Computed values

AM05 gives WMnFeGa (space group P4222) a cell volume per atom of 12.2 Å^3/atom.
HSE06+D3 predicts that C10H14MgN4O8 (space group P-1) (-1.5% biaxial strain in the (001) plane) has a cell volume per atom of 9.1 Å^3/atom. Measurements on unstrained C10H14MgN4O8 (P-1) find a volume of 9.69 Å³/atom (293 K, diffraction).
HSE06 predicts that MnGaB (space group Cmmm, #65) has a cell volume per atom of 10.7 Å^3/atom.
PET-OMAD-S+D3(BJ) (machine-learned potential) gives C18H10Cl2N2O4 (space group P21/c) (at 6 GPa) a cell volume per atom of 8.1 Å^3/atom. Measurements on C18H10Cl2N2O4 (P21/c) at ambient pressure find a volume of 10.73 Å³/atom (300 K, diffraction).
r²SCAN predicts that Ba$_{2}$IrNiZn$_{6}$ (space group R$\bar{3}$m, #166) (+2% strain applied along the [1$\bar{1}$00] axis) has a cell volume per atom of 21.7 Å^3/atom.
GGA-PBEsol predicts that ZrHg2Sb (space group I-4m2) (-1.6% biaxial strain in the (001) plane) has a cell volume per atom of 21.3 Å^3/atom.
LDA gives VCu (space group P4/mmm, #123) a cell volume per atom of 11.7 Å^3/atom.
PET-MAD-S 1.6 (machine-learned potential) gives MgSn$_{2}$Bi$_{2}$ (space group R$\bar{3}$m, #166) a cell volume per atom of 30.1 Å^3/atom.
r²SCAN predicts that ZrCu$_{2}$Ga (space group P6$_{3}$/mmc, #194) has a cell volume per atom of 15.1 Å^3/atom.
GGA-PBEsol predicts that Hf$_{6}$NO (space group P$\bar{3}$, #147) (ε$_{biax}$ = -1% in the (0001) plane) has a cell volume per atom of 16.7 Å^3/atom.
SevenNet-l3i5 (machine-learned potential) gives Zn$_{2}$In$_{3}$MnS$_{8}$ (space group R$\bar{3}$m, #166) a cell volume per atom of 21.3 Å^3/atom.
r2SCAN-L gives In2AlP3 (space group I4/mmm) a cell volume per atom of 19.3 Å^3/atom.
GGA-PBEsol gives Ag$_{7}$Ge (space group Fm$\bar{3}$m, #225) (ε$_{biax}$ = -0.5% in the (001) plane) a cell volume per atom of 16.6 Å^3/atom.
rVV10 predicts that C24H12B2N4S4 (space group P-1) has a cell volume per atom of 12.1 Å^3/atom. In experiments on C24H12B2N4S4 (P-1), the volume is 12.65 Å³/atom (173 K, diffraction).
GGA-PBEsol gives FeSi-type RhSn (at 3 GPa) a cell volume per atom of 16.6 Å^3/atom. Measurements on RhSn (P213) at ambient pressure find a volume of 16.92 Å³/atom (diffraction).
HSEsol predicts that Sr2RhCdN (space group P4/mmm) has a cell volume per atom of 22.2 Å^3/atom.